{"formula": "MgTa3Fe8", "sg": "R3m", "xc": "MACE-MPA-0 (machine-learned potential)", "volume [Å³ per atom]": 13.3}
{"formula": "WC-type WN", "xc": "optB88-vdW", "volume [Å³ per atom]": 10.5, "observed": "volume = 10.23 Å³/atom (diffraction)"}
{"formula": "InGa4N3Sb2", "sg": "Imm2", "xc": "r2SCAN", "volume [Å³ per atom]": 18.8}
{"formula": "Mg4Pd3Au", "sg": "R-3m", "xc": "PBEsol", "volume [Å³ per atom]": 16.0}